With Boltzmann equation in the hybrid HSE06, we obtain for MgZnS2 (P-4m2) (temperature: 300) an average lattice thermal conductivity at 300 K from the Boltzmann transport equation (HSE06) of 17.45 W/mK, a HSE06 lattice thermal conductivity along the least conductive direction at 300 K of 15.0 W/mK, a κph anisotropy ratio (max/min, 300 K, HSE06-BTE) of 1.25, an average fractional linewidth Γ/ω at T = 300 K from the HSE06 phonon BTE of 0.94 % and a wave-like tunneling fraction of κL at 300 K from the Boltzmann transport equation with HSE06 of 0.51 %.
Calculations on the (310) BiCs3Te3 surface (P2_13) with r2SCAN+rVV10 (remark: perhaps lowered by a distortion) yield a surface energy σ of 0.3 J m-2.
In the lab, ThS (Fm-3m) shows a cohesive energy of 6.55 eV per atom (heat of atomization). In the lab, ThS (NaCl type, Fm-3m) shows a density of 9.57 g/cm³. With r²SCAN, we obtain for ThS (thorium monosulfide) (P6_3/mmc) a density of 9.19 g cm⁻³, a formation energy ΔEcp relative to the most competing phases of 166 meV/atom, an E_coh of 6.32 eV atom⁻¹ and an electronic density of states at the Fermi level N(EF) of 0.74 per eV per atom.
With HSE, we obtain for Li3Nb5O14 (R3) an E_form of -2.7 eV atom⁻¹.
With r2SCAN+rVV10, we obtain for BaZn4Se5 (P-4m2) a net magnetic moment μ of 0.0 Bohr magnetons per atom.
With HSE, we obtain for Ga4InZn3Cd2As5S5 (Pm) a p-type Fermi surface complexity factor calculated with the HSE06 hybrid functional of 3.4, a hole mass mh along the lowest-mass direction with the HSE06 hybrid functional of 0.11 mₑ, a minimum vertical separation between the two highest valence bands near the VBM (HSE06) of 0.28 eV, an assured hole Fermi surface complexity factor (HSE06) of 3.4 and an assured DOS mass md* for holes from HSE06 of 0.60 mₑ.
Calculations on AgTe3 (Im-3m) with r2SCAN+rVV10 yield a net magnetic moment μ of 0.0 Bohr magnetons per atom.
Calculations on ZnMgSi2N4 (P2_1) with DD-r2SCANH with spin-orbit coupling yield a computed bandgap of 6.0 eV.
With r²SCAN, we obtain for Cu3Pd2 (P4/m) a bulk elastic modulus of 172 GPa.
With BSE on r2SCAN, we obtain for ScRuNOF6 (Cm) an O K-edge XLD of 10.07 Mb and an energy of the first O K-edge peak below the conduction band minimum (BSE) of 5.1 eV.
With HSE, we obtain for Ti2Hf3Mg5Cu10O20 (C2/m) a computed bandgap of 3.1 eV.
With r²SCAN, we obtain for Cd5OS4 (I-4m2) a LTC in the direction of easiest heat flow at 300 K from the phonon Boltzmann equation at the r2SCAN level of 6.67 W/mK, a Tr(κL)/3 of the isotopically pure material at 300 K (BTE, r2SCAN functional) of 6.04 W/mK, a fractional four-phonon contribution to the inverse lifetime of heat-carrying phonons at 300 K from Boltzmann transport theory at the r2SCAN level of 29.1 %, a phonon mean-free-path at a normalised accumulated thermal conductivity of 0.5 at 300 K (Peierls–Boltzmann equation, r²SCAN) of 63.4 nm, a BTE-calculated LTC along the a axis at 300 K using r2SCAN of 6.67 W/mK and a component of the lattice thermal conductivity tensor along b at 300 K (DFT-r2SCAN, BTE) of 6.67 W/mK.
With r²SCAN, we obtain for TiSCl (Pmmn) (wavelength: 633, thickness: 10) an a* of -1, a CIELAB b* of -5, a CIELAB chroma of 5, an integrated solar absorptance A_sol of an optically flat surface of 64 %, a visible light transmission (VLT) at 10 nm film thickness of 63 % and an energy width of the hyperbolic regime of 1.41 eV.
Experimentally, NiTiO3 (R-3) has a highest zone-centre phonon of 705 cm⁻¹ (powder, Raman spectroscopy). With HSE, we obtain for ilmenite nickel(II) titanate a frequency of the highest optical mode at Γ calculated with the HSE06 hybrid functional, neglecting LO–TO splitting of 723 cm^-1, an integrated molar absorption coefficient of the strongest IR line at the HSE06 level of 1987 km/mol per formula unit, a HSE06 total integrated infrared absorption intensity per unit volume of 116.66 km/mol per Å³ and a HSE06 intensity of the strongest IR band as a share of the total IR intensity of 34 %.
Calculations on the (331) half-Heusler AlLiSi surface with r²SCAN (remark: perhaps lowered by a distortion) yield a surface energy σ of 0.4 J m-2.
Calculations on BiLa3O7 (Cmcm) with r²SCAN yield a bulk elastic modulus of 135 GPa.